Calculated properties

Task: estimate the r2SCAN+rVV10 result for the Cl1 Ga1(001) surface (#12).
Answer: semilocal electron affinity 4.11 eV and semilocal ionisation energy 4.82 eV

Q: What does Quantum ESPRESSO (PBE, charged gate) give for Br|Si3|H at +1% strain with 18×10¹² electrons per cm²?
A: The Stark shift of the gap is 36 meV, the gate voltage is 1.26 V and the capacitance-equivalent thickness is 1.42 nm.

Task: estimate the r²SCAN result for Dy1 Ru2 Si2 (#139).
Answer: volume 16.5 Å³ per atom
In the lab, it shows a volume of 16.04 Å³/atom (diffraction).

Task: estimate the PBEsol result for Ag on 3-plane BeTe on GaP(110).
Answer: log10 of the density of mid-gap states 13.01 per eV and cm² and work of separation 1.04 J/m²

Task: estimate the r2SCAN+rVV10 result for La1 O4 Pa1 (#123).
Answer: volume 13.9 Å³ per atom

Task: estimate the r²SCAN result for glaserite-type K1.5Na0.5SeO4 (#164).
Answer: formation energy -1.54 eV per atom

Q: What does our DFT code (LDA) give for the Sc/AlN/GaN heterostructure with a 13-monolayer barrier and In in plane 5 of the channel under +0% strain (remark: planes in order from the GaN)?
A: The sheet density is 51.8 10¹²/cm², the mean barrier height is 1.09 eV, the least buckling of a nitride plane is 0.53 Å, the depth of the electron gas is 8.74 Å and the subband splitting is 0.731 eV.

Q: What does r2SCAN+rVV10 give for BaZrN2 (P4/nmm)?
A: The density is 5.89 g/cm³, the energy above competing phases is -135 meV/atom and the cohesive energy is 6.05 eV/atom.

Task: estimate the r²SCAN result for H at an interstitial site in Cu4 La1 Lu1 (#191).
Answer: binding energy of one added H atom 0.44 eV, volume that one added H atom takes up 3.0 Å³ and change of the cell's net moment with one H atom added 0.00 μB

Q: What does HSE06 give for defect chalcopyrite HgAl2Se4?
A: The volume is 26.2 Å³ per atom.
When it is measured, the volume is 24.99 Å³/atom (diffraction).

Q: What does r²SCAN give for the delafossite CuScO2(01-12) surface (#166)?
A: The surface energy is 0.86 J/m².

Task: estimate the r²SCAN result for ordered Cs0.5Li1.5Pt3 (#175).
Answer: density 11.45 g/cm³, energy above competing phases 214 meV/atom, cohesive energy 4.27 eV/atom and states at Fermi level 0.41 per eV per atom

Q: What does PBE give for Hf1 Se1 Si1 (#129)?
A: The net magnetic moment is 0.00 μB per atom.

Q: What does r²SCAN give for Cs1 H1 La1 Sn1 (#63)?
A: The formation energy is -0.52 eV per atom.

Q: What does r²SCAN give for Ag2 Ba1 S2 (#164)?
A: The formation energy is -1.05 eV per atom.

Task: estimate the r²SCAN result for SiO2: α-quartz with 2 H added, in charge state +2, structure be6b8f.
Answer: energy from the start -0.29 eV